Computed values

Calculations on InGa2AlO6 (space group Cm) with HSE yield a computed band gap of 3.99 eV. Calculations on orthorhombic ordered Sn₀.₅Si₀.₅O₂ (space group #65) with GGA-PBE yield a computed band gap of 1.79 eV. Calculations on rhombohedral NaBiF₄ (sodium bismuth fluoride) (space group #166) with HSE06@PBE yield a computed band gap of 6.00 eV. Calculations on a (110)-oriented tetragonal IrLaP surface (space group #109) (t_film = 7.3 Å) with GGA-PBEsol yield a computed band gap of 0.00 eV. In the lab, bulk IrLaP (I41md) shows a band gap of 0 eV (a metal, no gap). Calculations on the (10-10) surface plane of rhombohedral CoAl (cobalt aluminide) (space group #166) (t_film = 4.6 Å) with revPBE yield a computed band gap of 0.00 eV. In the lab, bulk CoAl (Pm-3m) shows a band gap of 0 eV (metallic, no gap). Calculations on a 2D sheet of tetradymite Bi₂Te₂S (2-layer slab) with PBE+D3(BJ) yield a computed band gap of 0.59 eV. As measured, bulk Bi2Te2S (R-3m) has a band gap of 0.22 eV (polycrystal, from the Seebeck coefficient against temperature). Calculations on a (11-20)-oriented trigonal SnGe₂SeTe₂ surface (space group #156) (t_film = 6.4 Å) with HSE (remark: doubtful: the cell's symmetry or starting geometry may have kept it from a lower structure) yield a computed band gap of 0.99 eV. Calculations on a 2D sheet of trigonal ordered In₀.₅Ga₀.₅S (space group #164) (1-layer) with HSE06@PBE yield a computed band gap of 2.85 eV. With HSE06@PBE, we obtain for the (11-20) surface plane of rhombohedral Al₂O₃ (aluminum oxide) (space group #148) (t_film = 4.8 Å) a computed band gap of 5.23 eV. Experiment gives bulk Al2O3 (phase not stated) a band gap of 8.8 eV (approximate). With PBE+U, we obtain for orthorhombic TlVO₃ (thallium metavanadate) (space group #57) a computed band gap of 3.01 eV. Calculations on rock salt titanium mononitride with BLYP yield a computed band gap of 0.00 eV. As measured, it has a band gap of 0 eV (rock-salt (B1), a metal, no gap). With GGA-PBE, we obtain for a (010)-oriented orthorhombic Ag₂GeS₃ surface (space group #36) (t_film = 10.6 Å) a computed band gap of 0.94 eV. When bulk Ag2GeS3 (Cmc21) is measured, the band gap is 1.98 eV (optical absorption edge).